When rhombohedral Cr2SrKRbO8 in R3m ((0001) in-plane biaxial strain of +4.5%) is calculated with HSE06, the theoretical energy band gap is 4.5 eV.
When rhombohedral In5B2N5P2 in R3m is calculated with r²SCAN+rVV10, the atomic volume is 14 A^3/atom.
When tetragonal MoTiCN in P4/mmm is calculated with optB88-vdW, the mean density of states in a window of roughly ±0.2 eV centred on E_F is 0.551 states/eV per atom and the mean magnitude of the group velocity on the Fermi surface is 5.693 10⁵ m/s.
We ran rMS-RPBEl on trigonal VMnInF6 in P312 and found that its net magnetic moment μ is 0.8 Bohr magnetons per atom.
When Ni2AgCu2Al5 in C2/m (+1.2% biaxial strain in the (010) plane) is calculated with EAM (force field) (remark: doubtful: it relaxed to a cell whose proportions differ from the given one's by over 8%), the atomic volume is 16 A^3/atom.
We ran PBEsol on rhombohedral Bi2Sr3O8 in R-3m and found that its lowest zone-center optical phonon frequency (negative if imaginary) is -128.8 cm⁻¹.
We ran PET-OMat-S (machine-learned potential) on tetragonal Sc5P4S in I4/mmm and found that its formation energy is -1.6 eV/atom.
When CdTeMoO6 in P-421m (+1% uniaxial strain along [110]) is calculated with rVV10, the energy relative to the unstrained structure is 0.480 meV per atom and the σ_uniaxial (tensile > 0) is 1.060 GPa.
We ran LDA on monoclinic PbGeIn2F10 in C2 and found that its direction-averaged hole mass m_h (harmonic mean) is 3.540 m0.
We ran PET-MAD-S 1.6 (machine-learned potential) on orthorhombic Al6Ag2NiMo in Amm2 (uniaxial strain ε = -1% along [100]) and found that its energy relative to the unstrained structure is 0.798 meV per atom and its σ_uniaxial (tensile > 0) is -1.753 GPa.
When rhombohedral Ru3NiPt2 in R3m is calculated with PET-OMat-S (machine-learned potential), the formation energy is 0.6 eV/atom.
When AuCuBi2O2S2 in P-4m2 is calculated with HSE06+D3(BJ), the theoretical E_g (direct) is 1.514 eV, the direction-averaged hole mass m_h (harmonic mean) is 0.466 m0 and the optical transition energy (median) is 5.129 eV.
When Hf3ZrS8 in R-3m (+3.6% uniaxial strain along [1-100]) is calculated with HSE06+D3, the theoretical E_g (direct) is 1.842 eV, the direction-averaged hole mass m_h (harmonic mean) is 0.383 m0, the energy relative to the unstrained structure is 11.91 meV per atom and the σ_uniaxial (tensile > 0) is 4.586 GPa.
We ran PET-OMat-S (machine-learned potential) on orthorhombic Na2CsP in Pmmn and found that its atomic volume is 33 A^3/atom.
We ran HSE06 on rhombohedral Ag3Sr in R-3m and found that its mean density of states in a window of roughly ±0.2 eV centred on E_F is 0.316 states/eV per atom and its mean magnitude of the group velocity on the Fermi surface is 9.491 10⁵ m/s.
We ran PET-OMat-S (machine-learned potential) on cubic Co2Np in Fd-3m and found that its atomic volume is 14 A^3/atom. Measurements on it find a volume of 14.56 Å³/atom (diffraction).
When tetragonal MoRb2OCl5 in I4mm ((110) in-plane biaxial strain of -1%) is calculated with SevenNet-l3i5 (machine-learned potential), the atomic volume is 29 A^3/atom.
When tetragonal Nb2Ni2Si3Ge in P4mm is calculated with WC, the formation energy is -0.3 eV/atom.
When tetragonal InNaS2 in I-42d is calculated with r²SCAN+rVV10, the direction-averaged hole mass m_h (harmonic mean) is 0.704 m0.
When orthorhombic InBa2P2 in Cmc2_1 is calculated with rMS-RPBEl (remark: doubtful), the mean density of states in a window of roughly ±0.2 eV centred on E_F is 0.279 states/eV per atom.
When hexagonal Co3CeB2 in P6/mmm ((0001) in-plane biaxial strain of +3%) is calculated with GAM, the mean density of states in a window of roughly ±0.2 eV centred on E_F is 0.889 states/eV per atom, the energy relative to the unstrained structure is 17.26 meV per atom and the mean in-plane stress σ_∥ (positive = tensile) is 8.230 GPa.
When rhombohedral Co2Cr2C in R-3m is calculated with MACE-MPA-0 (machine-learned potential), the atomic volume is 10 A^3/atom.
We ran optB88-vdW on 2Ha-TaSe2 (uniaxial strain ε = -3% along [11-20]) and found that its mean density of states in a window of roughly ±0.2 eV centred on E_F is 0.811 states/eV per atom.
We ran r2SCAN on CaK2I4 in C2/m and found that its atomic volume is 43 A^3/atom.